Calculated properties

When the cadmium manganese telluride CdMn₃Te₄ (P3̄m1, trigonal) (magnetic moments reversed on every other (101̄0) plane) is calculated with PBE, the theoretical density is 6.487 g/cm^3 and the mean NN distance is 2.890 Å. We ran PBEsol on cerium (Ce) (Fm3̄m, cubic) (initial structure: C2/m) and found that its theoretical density is 9.636 g/cm^3, its mean NN distance is 3.244 Å, its cell length a is 4.588 Å and its minimum distance from Ce to any other atom is 3.244 Å. In the lab, Ce (Fm-3m) shows a = 4.82 Å (dense fcc (low-temperature), below 100 K). In the lab, Ce (cubic) shows a density of 6770 kg/m³ (293 K). When vacancy-ordered double perovskite rubidium hexachlorotitanate is calculated with PBE, the theoretical density is 2.655 g/cm^3, the mean NN distance is 2.645 Å, the cell length a is 10.26 Å and the average Ti-site bond length (6 nearest neighbors) is 2.363 Å. In experiments on it, the density is 2.92 g/cm³ (298 K) and a = 9.94 Å (K2PtCl6 type (J1_1)). We ran PBEsol on the Y-Pb compound YPb₃ (Pm3̄m, cubic) and found that its theoretical density is 10.62 g/cm^3, its mean NN distance is 3.399 Å, its cell length a is 4.807 Å and its average Y-site bond length (12 nearest neighbors) is 3.399 Å. Experimentally, it has a = 4.813 Å (experimental value quoted from Havinga et al. 1970). We ran PBE on the Sc-Fe-Pd compound ScFePd (Imma, orthorhombic) and found that its theoretical density is 7.112 g/cm^3, its mean NN distance is 2.653 Å, its cell length a is 4.897 Å, its b-axis length is 5.354 Å, its unit-cell parameter c is 7.382 Å and its average Fe-site bond length (6 nearest neighbors) is 2.541 Å. We ran PBE on TlGaSSe (P4/mmm, tetragonal) and found that its theoretical density is 6.797 g/cm^3, its mean NN distance is 2.812 Å, its cell length a is 3.977 Å, its unit-cell parameter c is 5.948 Å and its average Ga-site bond length (6 nearest neighbors) is 2.866 Å. We ran PBEsol on the Ag-In compound Ag₃In₅ (Amm2, orthorhombic) and found that its theoretical density is 8.799 g/cm^3, its mean NN distance is 2.827 Å, its cell length a is 3.455 Å, its b-axis length is 8.495 Å and its average In-site bond length (12 nearest neighbors) is 3.140 Å. We ran rev-vdW-DF2 on WMoN₂Br₂ (P6̄m2, hexagonal) and found that its theoretical density is 8.672 g/cm^3, its mean NN distance is 2.359 Å, its cell length a is 3.059 Å, its unit-cell parameter c is 11.05 Å and its average N-site bond length (3 nearest neighbors) is 2.097 Å. We ran PBEsol on the Ti-Ni-Zn compound TiNiZn₂ (Fm3̄m, cubic) and found that its theoretical density is 7.641 g/cm^3, its mean NN distance is 2.559 Å, its cell length a is 5.909 Å and its average Ni-site bond length (8 nearest neighbors) is 2.559 Å. We ran PBE on the tin zirconium germanide SnZrGe₂ (P4̄m2, tetragonal) and found that its theoretical density is 4.909 g/cm^3, its mean NN distance is 2.686 Å, its cell length a is 4.369 Å, its unit-cell parameter c is 6.294 Å and its average Zr-site bond length (4 nearest neighbors) is 2.679 Å. When fcc titanium is calculated with PBE, the theoretical density is 4.598 g/cm^3, the mean NN distance is 2.902 Å, the cell length a is 4.105 Å and the average Ti-site bond length (12 nearest neighbors) is 2.902 Å. As measured, Ti (P63/mmc) has a density of 4.5 g/cm³ (wire). As measured, Ti (fcc, Fm-3m) has a = 4.116 Å (film, nanostructure, nanocrystalline, ECR plasma sputtered on NaCl, X-ray and electron diffraction). When the magnesium cadmium manganese oxide MgCdMn₂O₄ (Pm, monoclinic) is calculated with PBEsol, the theoretical density is 4.785 g/cm^3, the mean NN distance is 2.020 Å, the cell length a is 5.474 Å, the b-axis length is 3.381 Å, the unit-cell parameter c is 5.824 Å and the lattice parameter β (conventional cell) is 90.26 degrees. When the strontium titanium lead oxide Sr₂TiPbO₆ (Fm3̄m, cubic) is calculated with PBEsol, the theoretical density is 6.541 g/cm^3, the mean NN distance is 2.142 Å, the cell length a is 8.115 Å and the average Sr-site bond length (12 nearest neighbors) is 2.871 Å. We ran r2SCAN on Lu (P63/mmc) and found that its theoretical density is 10.02 g/cm^3, its mean NN distance is 3.396 Å, its cell length a is 3.503 Å, its unit-cell parameter c is 5.455 Å and its average Lu-site bond length (12 nearest neighbors) is 3.450 Å. Measurements on Lu (P63/mmc) find a density of 9.84 g/cm³ (hcp) and a = 3.516 Å. We ran r2SCAN+rVV10 on the lead mercury sulfide PbHgS₂ (P6̄m2, hexagonal) and found that its theoretical density is 6.095 g/cm^3, its mean NN distance is 2.578 Å, its cell length a is 4.159 Å, its unit-cell parameter c is 17.16 Å and its average Hg-site bond length (3 nearest neighbors) is 2.433 Å. When CdPbTeSe (P6̄m2, hexagonal) is calculated with rev-vdW-DF2, the theoretical density is 5.671 g/cm^3, the mean NN distance is 2.817 Å, the cell length a is 4.996 Å, the unit-cell parameter c is 14.25 Å and the average Pb-site bond length (4 nearest neighbors) is 2.953 Å. We ran PBEsol on the molybdenum zirconium nitride MoZrN₂ (P6̄m2, hexagonal) and found that its theoretical density is 8.350 g/cm^3, its mean NN distance is 2.177 Å, its cell length a is 2.976 Å, its unit-cell parameter c is 5.578 Å and its average Mo-site bond length (6 nearest neighbors) is 2.138 Å. We ran PBEsol on TiC3O8 (Cmmm) and found that its theoretical density is 3.353 g/cm^3, its mean NN distance is 1.545 Å, its cell length a is 6.529 Å, its b-axis length is 6.774 Å, its unit-cell parameter c is 4.745 Å and its average C-site bond length (6 nearest neighbors) is 1.776 Å. We ran r2SCAN on HfNb3N4 (C2/m) and found that its theoretical density is 9.813 g/cm^3, its mean NN distance is 2.208 Å, its cell length a is 10.42 Å, its b-axis length is 6.016 Å, its unit-cell parameter c is 7.605 Å and its lattice parameter β (conventional cell) is 133.2 degrees. When D022 VPd₃ (I4/mmm, tetragonal) is calculated with PBE (remark: not the ground state), the theoretical density is 10.48 g/cm^3, the mean NN distance is 2.737 Å, the cell length a is 3.871 Å, the unit-cell parameter c is 7.830 Å and the average Pd-site bond length (12 nearest neighbors) is 2.748 Å. In the lab, VPd3 (I4/mmm) shows a = 3.847, c = 7.753 Å (D022). When ε-FeSi-type nickel monosilicide (+2.4% [001] uniaxial strain) is calculated with PBEsol, the theoretical density is 6.438 g/cm^3, the mean NN distance is 2.347 Å, the minimum first-shell distance around Ni is 2.347 Å, the longest Ni–neighbour distance in the first coordination sphere is 2.443 Å and the strain averaged over the two transverse directions is -1.028 %. Experiment gives unstrained NiSi (orthorhombic, Pnma) a density of 5.97 g/cm³ (calculated from X-ray lattice constants). We ran PBE on cubic STO (Pm3̄m, cubic) and found that its theoretical density is 4.977 g/cm^3, its mean NN distance is 2.134 Å, its cell length a is 3.941 Å and its average Sr-site bond length (12 nearest neighbors) is 2.787 Å. In experiments on it, the density is 5.11 g/cm³ (cubic) and a = 3.905 Å (cubic perovskite, single crystal, XRD). We ran PBE on the titanium iridium platinum boride Ti₂Ir₃Pt₃B₂ (P4mm, tetragonal) and found that its theoretical density is 14.47 g/cm^3, its mean NN distance is 2.196 Å, its cell length a is 3.912 Å, its unit-cell parameter c is 9.597 Å and its average Ti-site bond length (first coordination sphere) is 2.949 Å. We ran PBE+D3(BJ) on Al4Te2SeS (P3m1) and found that its theoretical density is 3.705 g/cm^3, its mean NN distance is 2.517 Å, its cell length a is 3.860 Å, its unit-cell parameter c is 16.47 Å and its average Al-site bond length (4 nearest neighbors) is 2.540 Å.